Computed values

With DFT-r2SCAN, we obtain for Ce$_6$MnSi$_2$S$_{14}$ (space group P3) a calculated minimum vertical gap between the valence and conduction bands of 0.82 eV. Calculations on LiInThCl$_6$ (space group P-31c) with DFT-HSE06 yield a calculated energy band gap of 4.3 eV. With DFT-r2SCAN, we obtain for V$_2$Co$_2$Rh (space group P4/mbm) a real part of the dielectric constant at a wavelength of 633 nm of 11 and a dielectric loss factor ε″ at 633 nm wavelength of 46. With DFT-r2SCAN, we obtain for Y$_2$SiO$_4$(CO$_3$) (space group P-1) an elastic stiffness constant C$_{44}$ of 44.9 GPa, an elastic stiffness constant C$_{55}$ of 74.1 GPa, an elastic stiffness constant C$_{66}$ of 54.5 GPa, an elastic stiffness constant C$_{14}$ of 3.7 GPa, an elastic stiffness constant C$_{15}$ of 2.0 GPa and an elastic stiffness constant C$_{16}$ of -3.6 GPa. Calculations on Er3AmS6 (space group P21/m) with DFT-r2SCAN (remark: 4f levels left out) yield an energy above the convex hull of 10 meV atom⁻¹, a crystal density of 6.78 g/cm³ and a net magnetic moment excluding 4f moments of 6 μB per formula unit. With DFT-HSE06, we obtain for Zr2Ir2BiSb (space group Pm) a calculated energy band gap of 1.6 eV. Calculations on Tl$_2$Cr$_2$GeS$_6$ (space group C2/m) with DFT-r2SCAN yield an average Bader volume of Tl of 29.7 Å³, an average Bader volume of Cr of 9.7 Å³, an average Bader volume of Ge of 10.8 Å³ and an average Bader volume of S of 24.8 Å³. With DFT-r2SCAN, we obtain for TiFeNiIr (space group Pmmm) a Fermi-level density of states g(E$_F$) in the presence of SOC of 0.55 per eV per atom and a spin-orbit-corrected cohesive energy E$_{coh}$ of 5.54 eV atom⁻¹. With r²SCAN+rVV10, we obtain for C5H4N2O5Sr (space group P21/c) a bulk modulus K of 51 GPa. With r²SCAN shifted to the HSE06 gap, we obtain for EuCuScSe$_2$S (space group Cmcm) a calculated absorption onset relative to the band gap of 0.18 eV, a direct optical absorption onset E$_{onset}$ at 10 μm⁻¹ of 1.44 eV, a direct optical absorption coefficient α at λ = 589 nm of 10 per μm and a photovoltaic efficiency limit of a 0.5 μm film from direct optical transitions of 27.6 %. Calculations on C11H13BrO2Se (space group Cc) with r²SCAN+rVV10 yield a V$_{zz}$(Se) of -53.7 ×10²¹ V/m², an asymmetry parameter of the electric field gradient at Se of 0.55, a V$_{zz}$(Br) of 67.5 ×10²¹ V/m², an asymmetry parameter of the electric field gradient at Br of 0.00, a Br quadrupolar coupling constant C$_Q$ (absolute value) of 504 MHz and a highest Br NQR frequency of 252 MHz. Calculations on FeGeOSe (space group P2$_1$2$_1$2$_1$) with DFT-HSE06 yield a calculated minimum vertical gap between the valence and conduction bands of 1.75 eV. Calculations on CaLa$_3$Mn$_4$O$_{12}$ (space group Pm) with r²SCAN+U yield a per-atom electron population of the occupied O(2p) states of 5.0 and a centroid of the occupied O 2p PDOS (E$_F$ = 0) of -3.93 eV. With r²SCAN+rVV10, we obtain for Tl$_3$Ac$_2$NpS$_6$ (space group C2/m) an energy separation to the next valence band of the same spin of 0.00 eV. With DFT-r2SCAN, we obtain for CuAg$_4$S$_2$ (space group R-3m) a Cu-3d N(E$_F$) per eV per Cu atom of 0.29, an Ag-4d N(E$_F$) per eV per Ag atom of 0.057 and a S-3p N(E$_F$) per eV per S atom of 0.49. With r²SCAN+rVV10, we obtain for Fr$_3$InSb$_2$ (space group Ibam) an average Bader volume of Fr of 48.0 Å³, an average Bader volume of In of 25.9 Å³ and an average Bader volume of Sb of 55.4 Å³. With r²SCAN+rVV10 shifted to the HSE06 gap, we obtain for C14H9BrN4O (space group C2/m) a n$_b$(589 nm) of 1.56, a n (λ = 589 nm, E at 11° to a) of 1.98 and a 589 nm refractive index for polarization 10° off the c-axis of 2.31. Calculations on Ba2MgBi2 (space group Ibam) with r²SCAN+rVV10 yield a bulk modulus K of 32 GPa. With DFT-r2SCAN, we obtain for ErSnGe (space group Cmcm) a bare conduction-electron plasma energy E$_p$ of 5.46 eV, a lowest bare plasma energy over all polarisations of 3.70 eV, an energy of the lowest plasmon mode of 15.06 eV, a Q$_{LSP}$ (−ε′/ε″) at 633 nm of 0.12, an absorptance averaged over the solar spectrum in the opaque limit of 39 % and a visible light transmittance of a 10 nm film of 28 %. Calculations on Ti$_2$MnPd (space group P4/mmm) with DFT-r2SCAN yield an elastic stiffness constant C$_{11}$ of 287 GPa, an elastic stiffness constant C$_{12}$ of 111 GPa, an elastic stiffness constant C$_{13}$ of 154 GPa, an elastic stiffness constant C$_{33}$ of 234 GPa, an elastic stiffness constant C$_{44}$ of 63.3 GPa and an elastic stiffness constant C$_{66}$ of 52.0 GPa. With DFT-r2SCAN, we obtain for Ti$_4$ZnGeN$_2$ (space group P-6m2) a V/N of 13 Å³ per atom. With DFT-r2SCAN, we obtain for Ir$_5$Ga$_6$ (space group Immm) an Ir-5d N(E$_F$) per eV per Ir atom of 0.35, a Ga-4s N(E$_F$) per eV per Ga atom of 0.049 and a Ga-4p N(E$_F$) per eV per Ga atom of 0.16. Calculations on C$_4$H$_4$BrN$_2$NaO$_3$ (space group C2/c) with r²SCAN+rVV10 yield a V/N of 11 Å³ per atom. Measurements on it find a volume of 11.88 Å³/atom (298 K, diffraction). Calculations on Y$_3$P$_2$Se (space group P-3m1) with DFT-r2SCAN yield an elastic stiffness constant C$_{11}$ of 165 GPa, an elastic stiffness constant C$_{12}$ of 43.0 GPa, an elastic stiffness constant C$_{13}$ of 54.7 GPa, an elastic stiffness constant C$_{33}$ of 146 GPa, an elastic stiffness constant C$_{44}$ of 71.9 GPa and an elastic stiffness constant C$_{14}$ of 18.8 GPa. With DFT-r2SCAN, we obtain for pseudo-hollandite RbCr$_5$Se$_8$ a per-atom electron population of the occupied Rb(4p) states of 6.0, a barycentre of the filled part of the Rb 4p band referenced to the valence band edge E$_v$ of -11.59 eV, a per-atom electron population of the occupied Cr(3d) states of 4.7, a barycentre of the filled part of the Cr 3d band referenced to the valence band edge E$_v$ of -2.34 eV, a per-atom electron population of the occupied Se(4p) states of 4.7 and a barycentre of the filled part of the Se 4p band referenced to the valence band edge E$_v$ of -3.00 eV. Calculations on NiTeS (space group Pmn2$_1$) with DFT-r2SCAN yield a V$_{zz}$(Ni) of 1.80 ×10²¹ V/m², an asymmetry parameter of the electric field gradient at Ni of 0.73, a Ni quadrupolar coupling constant C$_Q$ (absolute value) of 7.06 MHz, a highest Ni NQR frequency of 3.83 MHz, a V$_{zz}$(Te) of 62.9 ×10²¹ V/m² and an asymmetry parameter of the electric field gradient at Te of 0.23. With DFT-r2SCAN, we obtain for silver plumbite (space group C2/c) a B/G of 3.02, a longitudinal acoustic velocity of 2.86 km/s, a speed of sound (transverse waves) of 1.37 km/s, a v$_m$ of 1.54 km/s, a Θ$_D$ of 176 K and a theoretical minimum κ$_L$ of 0.46 W m⁻¹ K⁻¹. Calculations on VNi$_5$In (space group P4/mmm) with DFT-r2SCAN yield a N(E$_F$) of 0.34 per eV per atom. Calculations on Pd$_6$CuSn (space group P4/mmm) with DFT-r2SCAN yield an interband imaginary permittivity ε″ at 3 eV of 11 and an interband imaginary permittivity ε″ at 5 eV of 7.1. Calculations on Cu$_4$ZrSe$_4$ (space group I-42m) with DFT-r2SCAN yield an average Bader volume of Cu of 15.4 Å³, an average Bader volume of Zr of 13.9 Å³ and an average Bader volume of Se of 28.0 Å³. With r²SCAN+U, we obtain for Mg$_2$Mn$_3$O$_7$ (space group P-1) an average Mg Bader charge of 1.76 e, an average Mn Bader charge of 1.87 e and an average O Bader charge of -1.30 e. Calculations on MnPd$_3$Pt$_3$ (space group R-3) with DFT-r2SCAN yield a Mn-3d N(E$_F$) per eV per Mn atom of 0.26, a Pd-4d N(E$_F$) per eV per Pd atom of 1.19 and a Pt-5d N(E$_F$) per eV per Pt atom of 1.27.